First-principles data

Crystal; Space group; Case; Theory; Remark; Result; experiment
gallium(II) sulfide; R3m, rhombohedral; -; r2SCAN+rVV10; -; volume 21.5 Å³/atom; GaS (P63/mmc): volume = 21.57 Å³/atom (diffraction)
Au1 Sn2; Fm-3m, cubic; -; rSCAN; doubtful: it includes the strain energy of another functional's geometry; energy of formation -0.02 eV/atom; Au1 Sn2 (ε, Pbca): formation enthalpy = -42.43 kJ/mol, or -0.1466 eV/atom (273 K)
Mg3 O6 Y2; R3m, rhombohedral; -; DFT-PBEsol; -; "elastic constant C33 156.1 GPa; elastic constant C44 51.84 GPa; Poisson's ratio (Hill average) 0.314; longitudinal speed of sound in a polycrystal 6.857 km/s; transverse speed of sound in a polycrystal 3.573 km/s; elastic Debye temperature 498.9 K"; -
Br3 Cl5 Sr4; Pm, monoclinic; -; DFT-PBEsol; doubtful; hole mass (harmonic mean over directions) 1.625 m_e; -
Ag1 Ge1 N1 O1; Pmc21, orthorhombic; -; DD-RSH-CAM; -; calculated band gap 2.77 eV; -
C3 Hf1 Ta1 W1; Imm2, orthorhombic; -; MS-B86bl; -; volume 11.2 Å³/atom; -
Al3 As2 In1 Sb2; R3m, rhombohedral; -; DFT (r2SCAN); -; volume 27.5 Å³/atom; -
Hf1 Nb1 Zn6; P4/mmm, tetragonal; -; optB86b-vdW; -; density of states within about 0.2 eV of the Fermi level 0.497 states/eV per atom; -
Ba4BiSb3O10; P1; -; DFT (r2SCAN); -; static permittivity 21.9; -
Al1 H6 K2 Li1; Fm-3m, cubic; -0.8% biaxial strain in the (001) plane; r2SCAN+D3(BJ)-ATM; -; volume 11.4 Å³/atom; -
Au1 Li1 Nb1; Cmme, orthorhombic; at 12 GPa; DFT (r2SCAN); -; volume 14.5 Å³/atom; -
Ag1 Cl4 Cu3; I-42m, tetragonal; +1.6% biaxial strain in the (001) plane, other dimensions held; GW (G0W0@HSE06); -; calculated smallest direct gap 2.475 eV; -
CuSiAsSe; R3m; on the lattice of CuSiAsS; SevenNet-0 (machine-learned potential); without LO-TO splitting; top optical phonon 411 cm-1; -
Al1 Cu1 Pt1; Ama2, orthorhombic; -; EAM (force field); -; lowest optical phonon at the zone centre (negative if imaginary) 80.27 cm⁻¹; -
GaAlNAs; Cc; -; PET-OMat-S (machine-learned potential); -; lowest optical phonon at the zone centre (negative if imaginary) 116.1 cm⁻¹; -
Pt1 Se1 Sr2; P4/mmm, tetragonal; -; PET-MAD-S 1.6+D3(BJ) (machine-learned potential); -; volume 29.1 Å³/atom; -
Hf1 La1 Nb1 O6; P-31c, trigonal; +1% biaxial strain in the (0001) plane, other dimensions held; DFT (r2SCAN); -; "energy relative to the unstrained cell 3.673 meV/atom; mean in-plane stress, positive in tension 4.022 GPa"; -
Al3 In1 Sc6 Zn2; I4mm, tetragonal; -; DFT-PBEsol; -; volume 19.0 Å³/atom; -
WNbC2; P31m; -; DFT (r2SCAN); -; phonon-limited resistivity at 300 K 52.5 μΩ cm; -
Cl5 F1 Ti1 Zr1; I4mm, tetragonal; -; vdW-DF-C09; "not the ground state; doubtful: it includes the strain energy of another functional's geometry"; energy of mixing from ZrTiF6 and ZrTiCl6 in the Fm-3m structure 22.01 meV/atom; -
Mn1 P4 Ru1; P2/m, monoclinic; -; SevenNet-l3i5 (machine-learned potential); -; energy of formation -0.54 eV/atom; -
Zn2SnSiAs4; I-42m; +1.6% biaxial strain in the (001) plane; hybrid DFT (HSE06); -; strain normal to the (001) plane -1.517 %; -
iron monoboride; P-6m2, hexagonal; +2.25% biaxial strain in the (11-20) plane; hybrid DFT (HSE06); without LO-TO splitting; top optical phonon 604 cm-1; -
rutile stannic oxide; P42/mnm, tetragonal; +1.5% biaxial strain in the (100) plane, other dimensions held; QSGW; -; calculated smallest direct gap 3.460 eV; unstrained SnO2 (rutile, P42/mnm): band gap = 3.7 eV (0 K)